Benchmark for C28H34 (P-1)

Volume: calculated: r2SCAN+rVV10 8.41 Å³/atom | measured: 8.90 Å³/atom (120 K, diffraction)